First-principles data

Crystal & Symmetry & experiment & Theory & Remark & Highest-frequency Γ mode without LO–TO splitting [cm-1] \\
\hline
w-boron nitride & - & BN (hexagonal, AA' stacking, P63/mmc): highest zone-centre phonon 1367 cm⁻¹ (infrared spectroscopy) & DFT (r2SCAN) & without LO-TO splitting & 1145 \\
In$_{4}$Al$_{2}$Sb$_{3}$As$_{3}$ & No. 25 & - & PET-OMAD-S (machine-learned potential) & without LO-TO splitting & 325 \\